Simulation summary

crystal, symmetry, method, computed bandgap energy [eV], experimental value
Fe(N₂H₄)(PO₄), Pccn, HSE06, 3.4, -
CuSCN, P6₃mc, HSE06, 3.2, band gap 3.6 eV